Simulation summary

Crystal & Symmetry & Case & experiment & Theory & Remark & Result \\
\hline
strontium calcium titanium oxide (SrCaTi$_2$O$_6$) & Pmc2$_1$ & S replacing O (site 4 of 4), 1 of 24 replaced & - & HSE06 & - & calculated largest energy gap near the Fermi level 3.586 eV; calculated gap between the highest occupied and lowest unoccupied levels 3.586 eV \\
trilithium tantalate & I-43m & - & Li3TaO4 (alloy, Fm-3m): band gap 4.65 eV & B3PW91 & - & calculated largest energy gap near the Fermi level 6.283 eV; calculated gap between the highest occupied and lowest unoccupied levels 6.283 eV \\
chalcopyrite cadmium tin diarsenide & I-42d & - & band gap 0.26 eV (chalcopyrite, 0 K) & HSE06 & - & calculated largest energy gap near the Fermi level 0.202 eV; calculated gap between the highest occupied and lowest unoccupied levels 0.202 eV \\
ZnTeMoO$_6$ & P2$_1$2$_1$2 & - & - & HISS & - & calculated largest energy gap near the Fermi level 4.672 eV; calculated gap between the highest occupied and lowest unoccupied levels 4.672 eV \\
BaZrSiO$_5$ & C2/c & Sr replacing Ba, 1 of 4 replaced & - & HSE06 & - & calculated largest energy gap near the Fermi level 5.759 eV; calculated gap between the highest occupied and lowest unoccupied levels 5.759 eV \\
Hf$_2$RuPdBi$_2$ intermetallic & Fdd2 & Pt replacing Pd, 1 of 4 replaced & - & HSE06 & - & calculated largest energy gap near the Fermi level 0.565 eV; calculated gap between the highest occupied and lowest unoccupied levels 0.565 eV \\
Cd$_2$Si$_2$PAs$_3$ & C2 & - & - & LDA & - & calculated largest energy gap near the Fermi level 0.758 eV; calculated gap between the highest occupied and lowest unoccupied levels 0.758 eV \\
SnSi$_{10}$C & Pm & neutral missing Si atom (site 1 of 10), supercell of 48 atoms & - & SOGGA11-X & doubtful & calculated largest energy gap near the Fermi level 1.059 eV; calculated gap between the highest occupied and lowest unoccupied levels 1.059 eV; total spin magnetic moment of the cell 2 μB; max. atomic spin moment m$_s$ 0.148 μB \\
barium metatitanate & P2$_1$/m & Sc replacing Ba, 1 of 6 replaced & undoped BaTiO3 (tetragonal, P4mm): band gap 3.2 eV (approximate) & HSE06 & - & calculated largest energy gap near the Fermi level 3.762 eV; calculated gap between the highest occupied and lowest unoccupied levels 1.593 eV; total spin magnetic moment of the cell 1 μB; max. atomic spin moment m$_s$ 0.575 μB \\
high-pressure delta-divanadium pentoxide & - & Pt replacing vanadium, 1 of 8 replaced & undoped V2O5 (Pmmn): band gap 2.2 eV (indirect) & AM05 & doubtful & calculated largest energy gap near the Fermi level 0.932 eV \\
copper(I) dicyanamide & Cmcm & - & - & MS0 & - & calculated largest energy gap near the Fermi level 2.873 eV; calculated gap between the highest occupied and lowest unoccupied levels 2.873 eV \\
indium gallium aluminum phosphide (In$_2$GaAlP$_4$) & Pc & neutral Al self-interstitial, supercell of 32 atoms & undoped Al0.25Ga0.25In0.5P (alloy, F-43m): band gap 2.25 eV (disordered alloy, at direct-indirect crossover composition) & HSE06 & - & calculated largest energy gap near the Fermi level 1.050 eV; calculated gap between the highest occupied and lowest unoccupied levels 0.000 eV \\
indium(II) sulfide & Pnnm & - & band gap 2.07 eV (β, orthorhombic, indirect) & HSE06 & - & calculated largest energy gap near the Fermi level 2.524 eV; calculated gap between the highest occupied and lowest unoccupied levels 2.524 eV \\
MgZn$_2$S$_2$Se & Cm & In replacing Mg, 1 of 6 replaced & - & HSE06 & - & calculated largest energy gap near the Fermi level 2.192 eV; calculated gap between the highest occupied and lowest unoccupied levels 0.000 eV \\
chalcopyrite copper aluminium ditelluride & - & Ni replacing Al, 10% Ni doping & undoped CuAlTe2 (chalcopyrite, I-42d): band gap 2.06 eV (300 K) & DSH & doubtful: the moment doesn't fit the electron count, so bands are partly filled on this k-mesh & calculated largest energy gap near the Fermi level 2.099 eV; calculated gap between the highest occupied and lowest unoccupied levels 0.000 eV; total spin magnetic moment of the cell 1.25 μB; max. atomic spin moment m$_s$ 1.780 μB \\
bismuth orthosilicate & I-43d & Au replacing Bi, 1 of 8 replaced & undoped Bi4Si3O12 (I-43d): optical gap 4.35 eV (single crystal, transmission cut-off wavelength) & PBE0 & - & calculated largest energy gap near the Fermi level 3.498 eV; calculated gap between the highest occupied and lowest unoccupied levels 3.498 eV \\
cadmium mercury telluride (CdHg$_2$Te$_3$) & Pmm2 & neutral missing Hg atom (site 3 of 3), supercell of 24 atoms & - & HSE06 & - & calculated largest energy gap near the Fermi level 0.601 eV; calculated gap between the highest occupied and lowest unoccupied levels 0.000 eV \\
barium copper indium sulfide (BaCu$_3$InS$_4$) & Ama2 & Zn replacing In, 1 of 4 replaced & undoped BaCu3InS4 (Ama2): band gap 2.02 eV (UV-vis diffuse reflectance) & HSE06 & - & calculated largest energy gap near the Fermi level 2.009 eV; calculated gap between the highest occupied and lowest unoccupied levels 0.000 eV \\
magnesium cadmium mercury telluride (MgCdHg$_2$Te$_4$) & I-42m & - & - & HSE06 & - & calculated largest energy gap near the Fermi level 1.065 eV; calculated gap between the highest occupied and lowest unoccupied levels 1.065 eV \\
Ga$_7$AlP$_3$As$_5$ & Cm & - & - & HSE06 & - & calculated largest energy gap near the Fermi level 1.847 eV; calculated gap between the highest occupied and lowest unoccupied levels 1.847 eV \\
indium aluminum antimonide (InAl$_5$Sb$_6$) & Pm & - & - & LDA & - & calculated largest energy gap near the Fermi level 1.042 eV; calculated gap between the highest occupied and lowest unoccupied levels 1.042 eV \\
MgZn2O3 & C2221 & Ca substituting for Mg, 1 in 8 & MgZn2O3 (alloy, P63mc): band gap 3.99 eV (film, optical transmission) & r2SCAN & - & calculated largest energy gap near the Fermi level 2.064 eV; calculated gap between the highest occupied and lowest unoccupied levels 2.064 eV \\
Ag$_2$CdGeS$_4$ & Pmn2$_1$ & C replacing Ge, 1 of 4 replaced & undoped Ag2CdGeS4 (orthorhombic): band gap 2.32 eV & HSE06 & - & calculated largest energy gap near the Fermi level 1.768 eV; calculated gap between the highest occupied and lowest unoccupied levels 1.768 eV \\
copper(II) metasilicate & P2$_1$/m & Ni replacing Cu, 1 of 6 replaced & undoped CuSiO3 (dehydrated dioptase, R-3): band gap 3.52 eV (powder, 300 K, UV-VIS reflectance) & B1WC & not the ground state; doubtful: the run may have ended in a false, metastable or unconverged electronic or spin state & calculated largest energy gap near the Fermi level 2.801 eV; calculated gap between the highest occupied and lowest unoccupied levels 2.801 eV; total spin magnetic moment of the cell 5 μB; max. atomic spin moment m$_s$ 0.713 μB \\
W2Mo3Se10 & - & Ta substituting for Mo (site 3 of 3) in a sheet, 11.1% Ta & - & HSE06 & - & calculated largest energy gap near the Fermi level 1.795 eV; calculated gap between the highest occupied and lowest unoccupied levels 0.000 eV \\
titanium platinum nickel germanide (Ti$_2$PtNiGe$_2$) & P-4m2 & Bi replacing Ge, 1 of 8 replaced & - & HSE06 & - & calculated largest energy gap near the Fermi level 0.390 eV; calculated gap between the highest occupied and lowest unoccupied levels 0.000 eV \\
Ge2N2O & Cm & - & - & PBEsol & doubtful: it relaxed to a cell whose proportions differ from the given one's by over 8% & calculated largest energy gap near the Fermi level 2.759 eV; calculated gap between the highest occupied and lowest unoccupied levels 2.759 eV \\
Ba$_2$OsHO$_6$ & Cm & La replacing Ba, 1 of 10 replaced & - & mBEEF & not the ground state & calculated largest energy gap near the Fermi level 1.034 eV; calculated gap between the highest occupied and lowest unoccupied levels 0.000 eV \\
magnesium manganese oxide (Mg$_3$MnO$_4$) & Pmmm & - & - & HSE06 & - & calculated largest energy gap near the Fermi level 3.934 eV; calculated gap between the highest occupied and lowest unoccupied levels 3.934 eV; max. atomic spin moment m$_s$ 4.519 μB \\
Bi$_2$Se$_2$ClI & P3m1 & Mg replacing Bi (6-fold site), 1 of 8 replaced & - & r2SCAN+D3(BJ)-ATM & - & calculated largest energy gap near the Fermi level 1.912 eV; calculated gap between the highest occupied and lowest unoccupied levels 0.000 eV \\
calcium wolframate & I4$_1$/a & Sr replacing Ca, 25% Sr doping & - & BEEF-vdW & - & calculated largest energy gap near the Fermi level 4.159 eV; calculated gap between the highest occupied and lowest unoccupied levels 4.159 eV \\
zinc molybdenum oxide & C2/m & neutral missing Mo atom (site 2 of 2), supercell of 24 atoms & undoped ZnMoO4 (wolframite, P2/c): band gap 3.22 eV & HSE06 & - & calculated largest energy gap near the Fermi level 4.147 eV; calculated gap between the highest occupied and lowest unoccupied levels 4.147 eV \\